DFT results

* SnSi5 (tin silicide) (space group P3m1, no. 156), (11-20)-oriented surface, slab thickness 7.9 Å, H-passivated: HSEsol calculated minimum direct energy gap 1.745 eV
* c-AsB, (110)-oriented surface, film thickness 6.7 Å: HSE06@PBE calculated minimum direct energy gap 2.422 eV; vs experiment: bulk AsB (F-43m): smallest direct gap = 4.12 eV (298 K, ellipsometry)
* HfPt2SSe5 (space group Cm, no. 8), nanosheet, 1L: PBE+D3(BJ) calculated minimum direct energy gap 1.037 eV
* 3R-MoS2 (space group R3m), sheet, 3 layers: LDA calculated minimum direct energy gap 1.661 eV
* Pb2SeSnTe2 (space group Imm2, no. 44), (100)-oriented surface, film thickness 6.7 Å: HSE06 (remark: doubtful: the step to a band edge, which was taken from another method's bands, may not hold here) calculated minimum direct energy gap 0.243 eV
* KHgAs (potassium mercury arsenide) (space group P63/mmc, no. 194), (11-20)-oriented surface, film thickness 9.0 Å: HSEsol calculated minimum direct energy gap 1.405 eV; vs experiment: bulk KHgAs (P63/mmc): band gap = 0.14 eV (single crystal, thermal activation fit of resistivity)
* Li2NbBiO6 (lithium niobium bismuth oxide) (space group R-3, no. 148), (11-20)-oriented surface, film thickness 5.3 Å: GGA-PBEsol calculated minimum direct energy gap 1.056 eV
* Br4Cd3F2 (space group I4/mmm, no. 139): GGA-PBEsol calculated minimum direct energy gap 1.736 eV
* monoclinic HfO2 (space group P21/c, no. 14): GGA-PBE calculated minimum direct energy gap 4.151 eV; vs experiment: smallest direct gap = 5.61 eV (monoclinic, powder, 300 K, diffuse reflectance)
* VCoNiSi3 (space group R3m): HSE03 calculated minimum direct energy gap 1.241 eV
* Bi2S6SbY (space group Cm, no. 8), nanosheet, 1L: PBE+D3(BJ) calculated minimum direct energy gap 1.605 eV
* PdSSe (space group Pca21, no. 29), (010)-oriented surface, film thickness 5.7 Å: r²SCAN calculated minimum direct energy gap 1.128 eV; vs experiment: bulk PdSSe (alloy, Pbca): band gap = 0.65 eV